Compound  Symmetry  lab value  Method  Result
δ-TiN  -  volume 9.51 Å³/atom (diffraction)  r2SCAN+rVV10  volume 9.4 A^3/atom
monoclinic thallium silver sulfide TlAg3S2  No. 12  -  DD-r2SCANH with spin-orbit coupling  computed energy band gap 1.33 eV